Computed values

Sn2Pb2RbCsO7 [P3]; DFT (PBE); calculated band gap 2.9 eV
WS2 [P63/mmc], two-dimensional structure, 1-layer; hybrid DFT (HSE06); calculated band gap 2.5 eV [expt.: WS2 (P63/mmc): optical gap = 1.98 eV (nanostructure, 1 layer, room-temperature photoluminescence)]
Mg3ZnO4 [P-43m]; HSE06@PBE; calculated band gap 4.3 eV
GaN, (10-10) surface slab, t ≈ 11 Å, outermost Ga atoms replaced with In; DFT (PBEsol); calculated band gap 0.4 eV
AlBAs2, (11-20) surface slab, approximately 9 Å thick, {110} in cubic notation, with antimony replacing the outermost arsenic; WC; calculated band gap 0.4 eV
Bi4S5Te [C2/m]; hybrid DFT (HSE06); calculated band gap 1.2 eV
ZnNiMn2 [P4/mmm]; DFT (PBE); calculated band gap 0.0 eV
Al4P2AsSb(010) surface [Cm], 10.1 Å thick film; r2SCAN+rVV10; calculated band gap 0.9 eV